Computed values

With r2SCANh, we obtain for ordered PbHf₀.₅Ti₀.₅O₃ [Pmm2] (under biaxial strain of +1.6% in the (001) plane, other dimensions fixed) (remark: doubtful: the k-points may have missed a band edge, or a crossing of bands) a calculated smallest direct gap of 3.506 eV.

Calculations on ordered Ba₀.₅Sr₀.₅ZrO₃ [Amm2] with PBE0@PBE yield a calculated smallest direct gap of 6.161 eV.

When Ga0.75Al0.25As (alloy, F-43m) is measured, the band gap is 1.81 eV (film, 300 K, direct, reflectivity). With HSE06@PBE, we obtain for ordered Ga₀.₇₅Al₀.₂₅As [Amm2] (uniaxial strain ∥ [001]: -1.5%) a calculated smallest direct gap of 1.070 eV.

Calculations on CGeO₆Si [P2] with PBEsol yield a calculated smallest direct gap of 4.211 eV.

With B3LYP, we obtain for AlGa₂Sb₃ [P3m1] a calculated smallest direct gap of 1.306 eV.

With LAK, we obtain for O₃SrZr [R3m] a calculated smallest direct gap of 4.505 eV.

As measured, unstrained BaO3Ti (Pm-3m) has a band gap of 3.41 eV (thermal gap from high-temperature equilibrium conductivity (above 600 C), conductivity minimum vs PO2). With B3LYP, we obtain for cubic perovskite BaO₃Ti (under biaxial strain of +2.4% in the (001) plane, other dimensions fixed) a calculated smallest direct gap of 3.314 eV.

Calculations on Ga₂S₂Te [I4₁md] (under biaxial strain of +0.8% in the (001) plane) with LDA yield a calculated smallest direct gap of 2.076 eV.

With GW (G0W0@LDA), we obtain for tetragonal perovskite O₃PbTi ([110] axis strained by +1.5%, remaining dimensions unchanged) a calculated smallest direct gap of 4.445 eV.

Measurements on unstrained AlAs (zincblende, F-43m) find a smallest direct gap of 3.0 eV. With GW (G0W0@LDA), we obtain for zincblende AlAs [F4̄3m] (under biaxial strain of -2% in the (001) plane) a calculated smallest direct gap of 2.682 eV.

With PBE, we obtain for AlAs₆Ga₅ [C222] (under biaxial strain of +2% in the (001) plane) (remark: doubtful: the gap is so narrow that the bands may be crossed or inverted) a calculated smallest direct gap of 0.116 eV.

Calculations on ordered Si₀.₅Ge₀.₂₅Sn₀.₂₅ [P4̄m2] with LDA (remark: doubtful: the gap is so narrow that the bands may be crossed or inverted) yield a calculated smallest direct gap of 0.166 eV.

Calculations on F₆Na₂Pd [Fm3̄m] with HSE06@PBE yield a calculated smallest direct gap of 4.285 eV.

Calculations on ordered Sn₀.₂₅Si₀.₇₅ [R3m] with GW (G0W0@PBE) yield a calculated smallest direct gap of 0.933 eV.

Measurements on CdS (P63mc) find a band gap of 2.42 eV. With PBEsol0, we obtain for wurtzite CdS [P6₃mc] a calculated smallest direct gap of 2.578 eV.

Calculations on ScSbO4 [Cmmm] (+5.4% shear strain between [001] and [010]) with HSEsol yield a calculated smallest direct gap of 2.963 eV.

Calculations on AlLa₂O₆Y [Amm2] with revPBE yield a calculated smallest direct gap of 3.032 eV.

Calculations on ordered Sn₀.₅Ge₀.₅SSe [Pm] with r2SCAN+D3(BJ) yield a calculated smallest direct gap of 0.740 eV.

With HSE06@PBE, we obtain for monoclinic LaO₄Ta [P2₁/c] a calculated smallest direct gap of 5.474 eV.

With HSE06@PBE, we obtain for Bi2O2Se [I4/mmm] (+3% uniaxial strain along [001]) a calculated smallest direct gap of 2.307 eV.

Calculations on ordered Sn₁.₅Ge₀.₅SiN₄ [Pm] (uniaxial strain ∥ [001]: +2%) with HSE06@PBE yield a calculated smallest direct gap of 2.178 eV.

With LAK, we obtain for ordered ZrGe₀.₅Si₀.₅O₄ [Cmm2] a calculated smallest direct gap of 3.316 eV.

Calculations on Al3PAs2 [Imm2] with PW91 yield a calculated smallest direct gap of 1.599 eV.

Experiment gives Cd0.75Hg0.25Te (alloy, F-43m) an optical gap of 1.15 eV (film, electrodeposited as x = 0.72, annealed at 300 C with Hg loss, optical absorption). With LDA, we obtain for ordered Cd₀.₇₅Hg₀.₂₅Te [P4̄3m] (under 8 GPa pressure) a calculated smallest direct gap of 0.592 eV.